Within r²SCAN, Mg4AuGe (P4/mmm) is found to have a DOS at the Fermi level (SOC included) of 0.32 per eV per atom.
V2Ni8Pt (C2/m) was studied in r²SCAN, where its E_form equals -0.18 eV per atom.
ScTi2Al (No. 63) was studied in r²SCAN, where its mean atomic volume equals 19.0 Å^3/atom.
Within r²SCAN, YCu9Ag2 (R-3m) is found to have an E_form of -0.08 eV per atom.
PdCu4Zn15 (No. 123) was studied in r²SCAN, where its Pd 4d partial density of states at the Fermi level per eV per Pd atom equals 0.11, its Cu 3d partial density of states at the Fermi level per eV per Cu atom equals 0.046 and its Zn 3d partial density of states at the Fermi level per eV per Zn atom equals 0.005.
Within r²SCAN, bismuth metasilicate (No. 62) is found to have an avg. Bader charge (Bi) of 2.00 e, an avg. Bader charge (Si) of 3.29 e and an avg. Bader charge (O) of -1.46 e.
Sc5NbRu6 (No. 71) was studied in r²SCAN, where its average interband contribution to Im(ε) in the 800–2500 nm range equals 15.
Within r2SCAN+rVV10, C6H11Cl13N2Zn6 (No. 5) is found to have an elastic stiffness constant C46 of -0.1 GPa.
Within r²SCAN, ScAu2Zn (No. 123) is found to have a real relative permittivity (n² − k²) at 633 nm of -5.3 and an ε2 at 633 nm of 11.
CaMg6In2 (No. 123) was studied in r²SCAN, where its interband ε2 at 3 eV equals 5.6 and its interband ε2 at 5 eV equals 2.0.
Within r²SCAN, Pd3Se (Cmcm) is found to have a Vzz(Se) of 6.86 ×10²¹ V/m² and a ηQ(Se) of 0.36.
Within r2SCAN+rVV10, Na3Nd2YTe6 (No. 12) is found to have an E_form of -1.58 eV per atom.
When Zn2TiO4 (P4322) is measured, the volume is 10.81 Å³/atom (diffraction). Zn2TiO4 (C2) was studied in r²SCAN, where its mean atomic volume equals 10.8 Å^3/atom.
Within HSE, CsRbY2Se4 (No. 187) is found to have a calculated Eg (direct) of 3.55 eV, a calculated energy gap including spin-orbit interaction of 2.60 eV and a calculated lowest direct bandgap including spin-orbit interaction of 3.44 eV.
V6WAl2 (No. 162) was studied in r²SCAN, where its magnitude of ms(V) with SOC equals 0.50 Bohr magnetons.
Within r2SCAN+SOC, Cs2Rb3ReO6 (C2/m) is found to have a r2SCAN+SOC band gap of 2.57 eV.